DFT results

We ran DFT-r2SCAN on YFeRh2B2 (space group P6/mmm, hexagonal) and found that its energy of formation is -0.59 eV per atom. When CaTaO2N (space group I212121, orthorhombic) is calculated with DFT-HSE06, the calculated band gap is 2.26 eV. As measured, CaTaO2N (alloy, Pnma) has a band gap of 2.44 eV. We ran DFT-r2SCAN on Na2FeP (space group P4/nmm, tetragonal) and found that its largest atomic moment is 2.65 μB, its magnetisation is 0.00 T, its size of the spin polarisation at Fermi level is 0.0 % and its lead of parallel spins over the best other order is -230 meV per magnetic atom. When Na2Rh3As (space group R-3m, rhombohedral) is calculated with r2SCAN+rVV10, the energy of formation is -0.14 eV per atom. We ran DFT-r2SCAN on LiAgAl2Se4 (space group I-4, tetragonal) and found that its energy of formation is -1.00 eV per atom. When Sr2CdUO6 (space group P21/c, monoclinic) is calculated with r2SCAN+U, the calculated least direct gap is 2.45 eV. When KF·2H2O (space group P4mm, tetragonal) is calculated with r2SCAN+rVV10, the density is 2.01 g/cm³, the energy above competing phases is 26 meV/atom and the cohesive energy is 3.63 eV/atom. In the lab, KF(H2O)2 (orthorhombic, Pmc21) shows a density of 1.671 g/cm³. When YGaTe2 (space group P-3m1) is calculated with r2SCAN+D4, the density is 5.41 g/cm³, the energy above competing phases is 145 meV/atom and the states at Fermi level is 0.04 per eV per atom. When NiRuBe2 (space group Fm-3m, cubic) is calculated with DFT-r2SCAN, the shear modulus is 108 GPa and the Young's modulus is 278 GPa. When CsLa2I4Br (space group I4/mcm, tetragonal) (no spin) is calculated with r2SCAN+rVV10, the volume is 38.1 Å³ per atom. When KCu3Cd(CN)6 (space group R3, rhombohedral) is calculated with DFT-r2SCAN, the volume is 20.0 Å³ per atom. We ran r2SCAN+rVV10 on KVO3 (space group P21, monoclinic) and found that its density is 2.97 g/cm³, its energy above competing phases is 36 meV/atom and its cohesive energy is 5.41 eV/atom. In experiments on KVO3 (orthorhombic, Pbcm), the density is 2.9 g/cm³ (directly measured). When Fe5Co4Sn (space group R-3m, rhombohedral) is calculated with DFT-r2SCAN, the largest atomic moment is 3.12 μB, the magnetisation is 2.06 T, the size of the spin polarisation at Fermi level is 57 % and the lead of parallel spins over the best other order is 19 meV per magnetic atom. We ran DFT-HSE06 on NaAgPdBr6 (space group R3, rhombohedral) and found that its calculated band gap is 1.42 eV. When TiCo2Pd (space group P4/mmm) is calculated with DFT-r2SCAN, the density is 8.79 g/cm³, the energy above competing phases is 61 meV/atom, the cohesive energy is 4.85 eV/atom and the states at Fermi level is 0.48 per eV per atom. We ran DFT-r2SCAN on HfRhIr (space group Pnma) and found that its energy of formation is -0.84 eV per atom. We ran r2SCAN+rVV10 on MgBe2P2 (space group P-3m1, trigonal) and found that its energy of formation is -0.58 eV per atom. We ran r2SCAN+D4 on PH5Cl4 (space group C2/m) and found that its volume is 18.2 Å³ per atom. We ran DFT-PBE on Li2HgPd2O4 (space group C2/m, monoclinic) and found that its energy of formation is -0.90 eV per atom. We ran DFT-r2SCAN on LaCu4Al4 (space group Cmcm, orthorhombic) (no spin) and found that its volume is 16.8 Å³ per atom. We ran r2SCAN+rVV10 on Mg(ClO4)2 (space group I-4m2, tetragonal) and found that its energy of formation is -0.51 eV per atom. Experiment gives Mg(ClO4)2 (P21/c) a formation enthalpy of -588.3 kJ/mol (298 K). We ran DFT-r2SCAN on Mn5RuO8 (space group C2/m, monoclinic) and found that its density is 5.37 g/cm³, its energy above competing phases is 62 meV/atom and its cohesive energy is 5.08 eV/atom. When Ag2CO3 (space group Cmcm, orthorhombic) is calculated with optB86b-vdW, the energy of formation is -0.78 eV per atom. In experiments on Ag2CO3 (P21/m), the formation enthalpy is -120.9 kcal/mol (298 K). When SrFe2P4 (space group I4/mmm, tetragonal) is calculated with DFT-r2SCAN, the largest atomic moment is 0.60 μB, the magnetisation is 0.00 T, the size of the spin polarisation at Fermi level is 0.0 % and the lead of parallel spins over the best other order is -6 meV per magnetic atom.